Calculated properties

Ni2ZnSi2 (space group P-3m1, #164) was studied in r²SCAN, where its avg. imaginary dielectric constant from band-to-band transitions (800–2500 nm) equals 13.8, its ⟨σ_abs⟩/V over the 700–1350 nm band for a small sphere in H₂O equals 7.9 μm² per μm³ and its ⟨σ_abs⟩/V over the 400–700 nm band for a small sphere in H₂O equals 13.5 μm² per μm³.
As measured, RbPSe3 (P3121) has a volume of 29.22 Å³/atom (100 K, diffraction). RbPSe3 (space group P3121, #152) was studied in r2SCAN+rVV10, where its average volume per atom equals 29.8 A^3/atom.
Zn2SiTe4 (space group I-42m, #121) was studied in vdW-DF3-opt2, where its average volume per atom equals 30.0 A^3/atom.
Sc2Co2Al(001) surface (space group Immm, #71) was studied in r²SCAN, where its surface energy γ equals 1.52 J m⁻².
CdGaAsS (space group Pca21, #29) was studied in HSE06+D3, where its calculated E_gap equals 1.83 eV.
Within r²SCAN, MgZr3N (space group Pm-3m, #221) is found to have an avg. imaginary dielectric constant from band-to-band transitions (800–2500 nm) of 26.9, a ⟨σ_abs⟩/V over the 700–1350 nm band for a small sphere in H₂O of 5.5 μm² per μm³ and a ⟨σ_abs⟩/V over the 400–700 nm band for a small sphere in H₂O of 14.6 μm² per μm³.
Within GGA-PBEsol, the (10-12) surface of La3Bi2Se (space group P-3m1) is found to have a surface energy γ of 0.53 J m⁻².
Within r²SCAN, Sc2N (space group Fd-3m, #227) (spin-orbit: if heavy) is found to have an Allen-Dynes logarithmic average frequency ωln (r2SCAN, any SOC correction included) of 32.1 meV, a defect-free London length λL calculated with r2SCAN, including the spin-orbit correction if any of 76 nm, a clean-limit coherence length (r2SCAN, with any SOC correction) of 1155 nm and an electron–phonon coupling constant times mean square phonon energy (r2SCAN, including any spin–orbit correction) of 493 meV².
LuCo3Be2(11-21) surface (space group P6/mmm, #191) was studied in r²SCAN, where its electron work function equals 4.14 eV.
Within HSE, Ba3Mo2O7 (space group I4/mmm) is found to have a calculated minimum vertical gap between the valence and conduction bands of 1.47 eV, a calculated electronic band gap Eg with SOC included of 1.41 eV, a crystallographic density Dx of 6.72 g/cc and an E_hull (compound itself excluded from the hull) of -17 meV atom⁻¹.
Zr3Te2 (space group I4/mmm) was studied in r²SCAN, where its ratio of the second-largest to the largest principal plasma energy equals 1, its total solar absorptance of a smooth, flat surface equals 58 %, its light transmittance τv of a layer of thickness 10 nm under daylight illumination equals 33 %, its −Re(ε)/Im(ε) at a wavelength of 633 nm equals 0.00, its optical reflectance for 633 nm light equals 37 % and its reflectance difference between polarizations at 633 nm equals 0 points.
Mg2MnWO6 (space group R3, #146) was studied in r2SCAN+U, where its spin-spiral stabilization energy relative to the most stable collinear configuration equals 0.0 meV per magnetic atom, its magnitude of the spin-spiral wave vector q equals 0 ° per nm, its canting angle from collinear alignment of the spin spiral's closest spins that rotate relative to each other equals 0.00 deg and its fraction of the spin-twist energy cost canceled by competing exchange interactions equals 0.00 %.
Ta7Mo5 (space group P4/mmm) (spin-orbit: if heavy) was studied in Eliashberg theory (on r2SCAN's linear response, with PBEsol's spin-orbit correction), where its clean-limit coherence length (r2SCAN, with any SOC correction) equals 609 nm and its electron–phonon coupling constant times mean square phonon energy (r2SCAN, including any spin–orbit correction) equals 173 meV².
Within r²SCAN, ThRhCd2(023) surface (space group Cmcm, #63) is found to have a surface energy γ of 1.24 J m⁻².
Within r2SCAN+DMFT at 600 K with a fixed double counting, DyFe2B2 (space group I4/mmm, #139) (remark: 4f levels left out) is found to have a daylight transmittance of a 10 nm film of the metal from dynamical mean-field theory of 21 %, an Eg from paramagnetic DMFT optics of 0.0 eV, a DMFT optical spectral weight below 0.5 eV relative to band theory of 77 %, a DMFT-calculated linear absorption coefficient for 5000 nm light of 32.0 per μm, a reflectivity at 5000 nm (DMFT) of 88 % and a DMFT solar absorptance of a flat surface of 45.3 %.
CaSc9ZrO15(BO3) (space group P63/m, #176) was studied in r²SCAN, where its bulk modulus B0 equals 168 GPa.